Simulation summary

Cs<sub>3</sub>VO<sub>2</sub>S<sub>2</sub> in Imm2
functional: r2SCAN+rVV10
hole mass (along b): 1.6 m_e
hole mass (along c): 3.5 m_e
hole mass (along a): 4.8 m_e

Ba<sub>2</sub>CaB<sub>6</sub>O<sub>12</sub> in R-3c
functional: r2SCAN
hole mass (in the ab plane): 2.1 m_e

InBr3 in C2/m
functional: r2SCAN+rVV10
hole mass (at 4° from [101]): 1.1 m_e
hole mass (along b): 3.4 m_e
hole mass (at 3° from [10−1]): 4.6 m_e

RbKTcCl<sub>6</sub> in P-31c
functional: r2SCAN+rVV10
hole mass (in the ab plane): 22 m_e
hole mass (along c): 17 m_e

UI3Br in Cmcm
functional: r2SCAN+rVV10
hole mass (along a): 1.3 m_e

BS<sub>2</sub>F<sub>3</sub> in C2/c
functional: r2SCAN+rVV10
hole mass (along c): 0.49 m_e
hole mass (along b): 14 m_e
hole mass (normal to the bc plane): 19 m_e

AlSnF<sub>5</sub> in Immm
functional: r2SCAN
hole mass (along a): 1.1 m_e
hole mass (along b): 35 m_e
hole mass (along c): 49 m_e

PrHo<sub>3</sub>S<sub>6</sub> in P2<sub>1</sub>/m
functional: r2SCAN
hole mass (at 3° from [10−1]): 0.35 m_e
hole mass (along b): 1.4 m_e
hole mass (at 5° from [101]): 2.0 m_e

Ba<sub>2</sub>NiF<sub>6</sub> in Cmce
functional: r2SCAN+U
hole mass (along c): 19 m_e
hole mass (along b): 20 m_e

KBaYSi<sub>2</sub>O<sub>7</sub> in P2<sub>1</sub>/c
functional: r2SCAN
hole mass (along b): 2.1 m_e
hole mass (at 6° from a): 2.4 m_e
hole mass (at 6° from the normal to the ab plane): 6.4 m_e

KLiBaCl4 in P21/m
functional: r2SCAN+rVV10
hole mass (along b): 0.56 m_e
hole mass (at 8° from the normal to the ab plane): 15 m_e
hole mass (at 8° from a): 16 m_e

CrV<sub>2</sub>MoO<sub>6</sub> in R3
functional: r2SCAN+U
hole mass (in the ab plane): 4.9 m_e
hole mass (along c): 4.1 m_e

BaSrSnO<sub>4</sub> in Cmcm
functional: r2SCAN
hole mass (along b): 1.4 m_e
hole mass (along c): 2.7 m_e
hole mass (along a): 3.4 m_e

Ba<sub>2</sub>CaCu<sub>2</sub>ZnO<sub>6</sub> in P4/mmm
functional: r2SCAN
hole mass (in the ab plane): 0.32 m_e

C<sub>4</sub>H<sub>6</sub>CaN<sub>6</sub>O<sub>8</sub>P<sub>2</sub> in P2<sub>1</sub>/c
functional: r2SCAN+rVV10
hole mass (along b): 16 m_e
hole mass (at 6° from the normal to the bc plane): 29 m_e
hole mass (at 6° from c): 34 m_e

Na<sub>2</sub>BeTiS<sub>4</sub> in I-4
functional: r2SCAN
hole mass (in the ab plane): 3.1 m_e
hole mass (along c): 4.0 m_e

TlPdPaSe<sub>3</sub> in Cmcm
functional: r2SCAN+rVV10
hole mass (along a): 1.4 m_e
hole mass (along c): 3.7 m_e
hole mass (along b): 5.6 m_e

Rb<sub>3</sub>Tm<sub>2</sub>BiTe<sub>6</sub> in C2/m
functional: r2SCAN+rVV10
hole mass (along b): 1.2 m_e
hole mass (at 3° from a): 1.2 m_e
hole mass (at 3° from the normal to the ab plane): 6.1 m_e

CaAgSb in Pnma
functional: r2SCAN
hole mass (along b): 0.080 m_e
hole mass (along c): 0.24 m_e
hole mass (along a): 0.63 m_e
experimental value: hole mass = 0.5 m_e (polycrystal, 323 K, Seebeck and Hall data)

BaSrMgAsP in Cmc21
functional: r2SCAN+rVV10
hole mass (along a): 0.48 m_e
hole mass (along b): 1.2 m_e
hole mass (along c): 2.0 m_e

BiCl<sub>2</sub>F in Immm
functional: r2SCAN+rVV10
hole mass (along b): 0.60 m_e
hole mass (along a): 2.3 m_e
hole mass (along c): 24 m_e

Cs<sub>2</sub>AgICl<sub>6</sub> in I4/mmm
functional: r2SCAN+rVV10
hole mass (in the ab plane): 0.29 m_e
hole mass (along c): 5.9 m_e

Cs2Bi2US6 in C2/m
functional: r2SCAN+rVV10
hole mass (along a): 9.0 m_e

CsK2F3 in P-3m1
functional: r2SCAN
hole mass (in the ab plane): 16 m_e
hole mass (along c): 13 m_e

La<sub>2</sub>WO<sub>6</sub> in P2<sub>1</sub>/c
functional: r2SCAN
hole mass (along b): 3.2 m_e
hole mass (at 16° from c): 8.3 m_e
hole mass (at 16° from the normal to the bc plane): 12 m_e

V<sub>2</sub>P<sub>2</sub>O<sub>7</sub> in C2/m
functional: r2SCAN+U
hole mass (at 22° from the normal to the ab plane): 13 m_e
hole mass (along b): 43 m_e

PaPuN2Se in I4mm
functional: r2SCAN
hole mass (in the ab plane): 18 m_e
hole mass (along c): 28 m_e

Mg2MnN3 in Cmc21
functional: r2SCAN
hole mass (along c): 1.6 m_e
hole mass (along a): 6.2 m_e
hole mass (along b): 7.3 m_e

VRhAs in Pnma
functional: r2SCAN
hole mass (along a): 0.60 m_e
hole mass (along b): 1.1 m_e
hole mass (along c): 1.1 m_e

BiCrHfO6 in P42nm
functional: r2SCAN+U
hole mass (in the ab plane): 10 m_e
hole mass (along c): 34 m_e

SrAg<sub>2</sub>ZrCl<sub>8</sub> in P-1
functional: r2SCAN+rVV10
hole mass (at 11° from c): 3.0 m_e
hole mass (at 28° from [1−10]): 5.7 m_e
hole mass (at 20° from [110]): 30 m_e

(NO)(BrF4) in I4cm
functional: r2SCAN+rVV10
hole mass (in the ab plane): 9.1 m_e
hole mass (along c): 19 m_e